Computed values

LAK predicts that galena (PbS) [Fm-3m] (+3% biaxial strain parallel to (001)) has a mean atomic volume of 29.8 Å3/atom. Experimentally, unstrained PbS (Fm-3m) has a volume of 25.91 Å³/atom (150 K, diffraction).

PET-OMAD-S (machine-learned potential) predicts that alpha-NbPd3 (+3.6% [001]/[110] shear strain) has a total energy per atom referenced to zero strain of 6.981 meV atom⁻¹ and a shear stress of 4.157 GPa.

PET-MAD-S 1.6 (machine-learned potential) gives cubic CdTe (+1% biaxial strain parallel to (001)) a mean atomic volume of 35.4 Å3/atom. Experiment gives unstrained CdTe (F-43m) a volume of 34.01 Å³/atom (diffraction).

revTPSS gives GaAlN2 [P3m1] (with the lattice vectors of InAlN2) an effective mass of electrons of 0.14 m_e.

PET-OMAD-S (machine-learned potential) gives matlockite-type BaFCl [P4/nmm] (under 3 GPa) a bulk modulus B0 of 60 GPa. Experimentally, BaFCl (P4/nmm) at ambient pressure has a bulk modulus of 44 GPa (single crystal, 298 K, ultrasonic pulse echo and Brillouin scattering).

DFT-PBE gives HfZrC2 [P4/mmm] a density of states within about 0.2 eV of the Fermi energy of 0.140 states/eV per atom.

r2SCAN+rVV10 gives InAlN2 [R3m] (+3% biaxial strain parallel to (0001)) a directionally averaged hole effective mass (harmonic mean) of 0.380 m_e.

DFT-PBEsol predicts that CdBeSSe [P3m1] has a frequency of the lowest Γ-point optical mode (negative values denote imaginary frequencies) of 61.94 cm^-1, a mean high-frequency relative permittivity of 6.240, a direction-averaged lattice contribution to the thermal conductivity at 300 K of 12.83 W/m·K, a phonon thermal conductivity κph in the plane normal to c at 300 K of 14.03 W/m·K, a κph ∥ c at 300 K of 10.44 W/m·K and an isotopically pure lattice thermal conductivity κ_pure at 300 K, averaged over x, y and z of 13.57 W/m·K.

optB88-vdW predicts that LaPdPb2 [P4/mmm] has a density of states within about 0.4 eV of the Fermi energy of 0.622 states/eV per atom and a maximum zone-centre phonon frequency ω_max of the modelled cell of 138.1 cm^-1.

GFN1-xTB (tight binding) predicts that Al4As3P [P-43m] has an arithmetic mean of the Voigt and Reuss shear moduli of 30.47 GPa, a Young's modulus (Voigt–Reuss–Hill average) of 79.60 GPa, a maximum zone-centre phonon frequency ω_max of the modelled cell of 386.3 cm^-1, a mixing energy relative to AlAs and AlP in the F-43m structure of -20.07 meV atom⁻¹, a ν (Hill average) of 0.306 and an empirical Vickers hardness estimate of 4.600 GPa.

DFT-r2SCAN predicts that LaAl2Ge2 [P-3m1] (+1% strain applied along the [0001] axis) has a ρ0λ along c of 68.75 10⁻¹⁶ Ω m², a total energy per atom referenced to zero strain of 0.691 meV atom⁻¹ and a uniaxial stress (+ tensile, − compressive) of 0.868 GPa.

SevenNet-l3i5 (machine-learned potential) gives hcp Mg (+1.5% biaxial strain parallel to (0001)) (remark: without LO-TO splitting) a top zone-centre optical mode of 223 cm^-1. As measured, unstrained Mg (hcp, P63/mmc) has a highest zone-centre phonon of 7.23 THz (290 K, Γ3+ mode, from force-constant fit to measured phonon data).

DFT-PBE gives AgCuIn2 [P-3m1] a mean atomic volume of 21.6 Å3/atom.

DFT-PBEsol predicts that Zr3TiN4 [Cmmm] has a density of states within about 0.2 eV of the Fermi energy of 0.386 states/eV per atom.

DFT-r2SCAN gives TiNbC2 [P4/mmm] a phonon resistivity ρph perpendicular to c at T = 300 K of 19.20 μΩ-cm, a c-axis resistivity due to electron-phonon scattering at 300 K of 17.16 μΩ-cm, an electron-phonon coupling strength λ of 0.584 and an electronic mean free path at T = 300 K of 5.570 nm.

DFT-PBEsol predicts that TaGe [P63/mmc] has a density of states within about 0.2 eV of the Fermi energy of 0.867 states/eV per atom, a mean carrier speed at the Fermi energy of 3.896 10⁵ m/s, a free-carrier plasma energy averaged over all directions of 4.787 eV, a bare in-plane plasma frequency ωp,ab of 4.327 eV, a Drude plasma energy ħω_p along the c axis of 5.593 eV and a mean ρ0 × λ over crystal directions of 11.07 10⁻¹⁶ Ω m².